Simulation summary

Q: What does PBEsol give for In2Al2PAs3 (Pmm2)?
A: The crystal density is 4.534 g cm⁻³, the ⟨dNN⟩ is 2.472 Å, the lattice parameter a is 4.114 Å, the lattice constant b is 8.256 Å, the lattice constant c is 5.815 Å and the mean Al–neighbor distance (4 nearest neighbors) is 2.454 Å.

Q: What does PBEsol give for TaNb3O10 (P1)?
A: The crystal density is 6.129 g cm⁻³, the ⟨dNN⟩ is 1.869 Å, the lattice parameter a is 4.881 Å, the lattice constant b is 5.542 Å, the lattice constant c is 6.845 Å and the mean Nb–neighbor distance (6 nearest neighbors) is 2.005 Å.

Q: What does PBEsol give for Ag₃ClF₂ (I4/mmm)?
A: The crystal density is 6.661 g cm⁻³, the ⟨dNN⟩ is 2.315 Å, the lattice parameter a is 3.715 Å, the lattice constant c is 14.35 Å, the mean F–neighbor distance (6 nearest neighbors) is 2.526 Å and the mean Cl–neighbor distance (6 nearest neighbors) is 2.596 Å.

Task: estimate the r2SCAN result for Zn₃CdTe₂Se₂ (Cmm2).
Answer: crystal density 5.528 g cm⁻³, ⟨dNN⟩ 2.551 Å, lattice parameter a 8.490 Å, lattice constant b 8.539 Å, lattice constant c 5.980 Å and mean Te–neighbor distance (4 nearest neighbors) 2.667 Å

Q: What does PBEsol give for ordered PbTe₀.₅S₀.₅ (P4/mmm)?
A: The crystal density is 7.958 g cm⁻³, the ⟨dNN⟩ is 3.105 Å, the mean S–neighbor distance (6 nearest neighbors) is 3.105 Å and the mean Te–neighbor distance (6 nearest neighbors) is 3.105 Å.

Task: estimate the PBEsol result for the potassium tin iodide K₄SnI₆ (Pbam).
Answer: crystal density 3.893 g cm⁻³, ⟨dNN⟩ 3.327 Å, lattice parameter a 9.844 Å, lattice constant b 20.04 Å, lattice constant c 4.482 Å and mean Sn–neighbor distance (6 nearest neighbors) 3.170 Å

Q: What does PBE give for the magnesium zinc tin oxide MgZnSnO₄ (Pmc2₁)?
A: The crystal density is 5.426 g cm⁻³, the ⟨dNN⟩ is 1.979 Å, the lattice parameter a is 3.237 Å, the lattice constant b is 5.294 Å, the lattice constant c is 9.730 Å and the mean Mg–neighbor distance (6 nearest neighbors) is 2.215 Å.

Q: What does r2SCAN give for the yttrium indium nitride Y₃InN₄ (Pm-3m)?
A: The crystal density is 6.367 g cm⁻³, the ⟨dNN⟩ is 2.425 Å, the lattice parameter a is 4.851 Å, the mean Y–neighbor distance (6 nearest neighbors) is 2.425 Å and the mean In–neighbor distance (6 nearest neighbors) is 2.425 Å.

Q: What does PBEsol give for AlInPAs (Pm)?
A: The crystal density is 4.287 g cm⁻³, the ⟨dNN⟩ is 2.449 Å, the lattice parameter a is 7.063 Å, the lattice constant b is 4.076 Å, the lattice constant c is 9.998 Å and the β angle of the conventional unit cell is 90.09 degrees.

Q: What does PBEsol give for the sodium nickel gallium fluoride Na₂NiGaF₇ (Imma) (remark: not the ground state)?
A: The crystal density is 3.780 g cm⁻³, the ⟨dNN⟩ is 1.990 Å, the lattice parameter a is 7.128 Å, the lattice constant b is 10.20 Å, the lattice constant c is 7.432 Å and the mean Ga–neighbor distance (6 nearest neighbors) is 1.903 Å.
Measurements on Na2NiGaF7 (Imma) find a = 7.181, b = 10.243, c = 7.426 Å (powder, on the paper's own axes).

Q: What does PBE give for the scandium titanium nitride ScTi₃N₄ (Pm-3m)?
A: The crystal density is 5.070 g cm⁻³, the ⟨dNN⟩ is 2.155 Å, the lattice parameter a is 4.311 Å, the mean Sc–neighbor distance (6 nearest neighbors) is 2.155 Å and the mean Ti–neighbor distance (6 nearest neighbors) is 2.155 Å.

Task: estimate the PBE result for LaScTaNbO₈ (I-4).
Answer: crystal density 6.337 g cm⁻³, ⟨dNN⟩ 1.967 Å, lattice parameter a 5.246 Å, lattice constant c 11.15 Å, mean Nb–neighbor distance (4 nearest neighbors) 1.883 Å and mean Ta–neighbor distance (4 nearest neighbors) 1.893 Å